## P21/c clinopyroxene LiScSi₂O₆
r2SCAN results
magnitude of e²qQ/h at the Sc site: 6.12 MHz
frequency of the uppermost Sc NQR line: 1.20 MHz

## Ba₂In₃Bi₂ (C2/m)
r2SCAN+rVV10 results
magnitude of e²qQ/h at the Bi site: 499 MHz
frequency of the uppermost Bi NQR line: 80.9 MHz

## Ba₂Sr₂Au₃ (I2₁3)
r2SCAN results
magnitude of e²qQ/h at the Sr site: 5.57 MHz
frequency of the uppermost Sr NQR line: 0.928 MHz

## Hf₂ZrSb (Cmcm)
r2SCAN results
magnitude of e²qQ/h at the Zr site: 27.8 MHz
frequency of the uppermost Zr NQR line: 7.54 MHz
main component Vzz of the EFG tensor at Sb: -4.47 ×10²¹ V/m²
Sb-site field-gradient asymmetry parameter: 0.23
magnitude of e²qQ/h at the Sb site: 58.7 MHz
frequency of the uppermost Sb NQR line: 17.4 MHz

## GaTi₃VSe₈ (R3m)
r2SCAN results
magnitude of e²qQ/h at the Ti site: 4.69 MHz
frequency of the uppermost Ti NQR line: 0.985 MHz
main component Vzz of the EFG tensor at V: 1.03 ×10²¹ V/m²
V-site field-gradient asymmetry parameter: 0.00
magnitude of e²qQ/h at the V site: 1.29 MHz
frequency of the uppermost V NQR line: 0.277 MHz

## ScCu (Pnma)
r2SCAN results
magnitude of e²qQ/h at the Cu site: 27.7 MHz
frequency of the uppermost Cu NQR line: 14.1 MHz

## Tl₂Y₂ZrSe₆ (C2/m)
r2SCAN+rVV10 results
magnitude of e²qQ/h at the Zr site: 4.59 MHz
frequency of the uppermost Zr NQR line: 1.32 MHz

## BaMg₂AgZn (I4mm)
r2SCAN results
magnitude of e²qQ/h at the Mg site: 0.667 MHz
frequency of the uppermost Mg NQR line: 0.189 MHz
main component Vzz of the EFG tensor at Ag: -6.56 ×10²¹ V/m²
Ag-site field-gradient asymmetry parameter: 0.00
main component Vzz of the EFG tensor at Zn: -2.22 ×10²¹ V/m²
Zn-site field-gradient asymmetry parameter: 0.00

## RbAuZrTe₃ (P2₁/m)
r2SCAN+rVV10 results
magnitude of e²qQ/h at the Zr site: 21.2 MHz
frequency of the uppermost Zr NQR line: 6.32 MHz

## La₂MnIr₃Sb₄ (P4̄m2)
r2SCAN results
magnitude of e²qQ/h at the Mn site: 5.23 MHz
frequency of the uppermost Mn NQR line: 1.57 MHz

## K₃MgV₂F₉ (P3̄m1)
r2SCAN+U results
magnitude of e²qQ/h at the V site: 0.064 MHz
frequency of the uppermost V NQR line: 0.014 MHz

## KYCu₂O₄ (P4/mmm)
r2SCAN+U results
magnitude of e²qQ/h at the O site: 6.98 MHz
frequency of the uppermost O NQR line: 2.04 MHz

## LaScCu₂Si₂ (P3̄m1)
r2SCAN results
magnitude of e²qQ/h at the Sc site: 0.471 MHz
frequency of the uppermost Sc NQR line: 0.101 MHz
main component Vzz of the EFG tensor at Cu: 4.73 ×10²¹ V/m²
Cu-site field-gradient asymmetry parameter: 0.00
magnitude of e²qQ/h at the Cu site: 25.2 MHz
frequency of the uppermost Cu NQR line: 12.6 MHz

## Sc₂Ni₂Zn (C2/c)
r2SCAN results
magnitude of e²qQ/h at the Ni site: 18.5 MHz
frequency of the uppermost Ni NQR line: 9.43 MHz
main component Vzz of the EFG tensor at Zn: -4.89 ×10²¹ V/m²
Zn-site field-gradient asymmetry parameter: 0.26
magnitude of e²qQ/h at the Zn site: 14.4 MHz
frequency of the uppermost Zn NQR line: 4.27 MHz

## TcAlGe (I4mm)
r2SCAN results
magnitude of e²qQ/h at the Al site: 6.02 MHz
frequency of the uppermost Al NQR line: 1.81 MHz
main component Vzz of the EFG tensor at Ge: -2.47 ×10²¹ V/m²
Ge-site field-gradient asymmetry parameter: 0.00
magnitude of e²qQ/h at the Ge site: 11.7 MHz
frequency of the uppermost Ge NQR line: 1.95 MHz

## AlB2-type TiB2 (P6/mmm)
r2SCAN results
magnitude of e²qQ/h at the B site: 0.286 MHz
frequency of the uppermost B NQR line: 0.143 MHz
expt.: quadrupole coupling = 0.33 MHz (for B, for ¹¹B, at room temperature, by nuclear magnetic resonance, on a powder)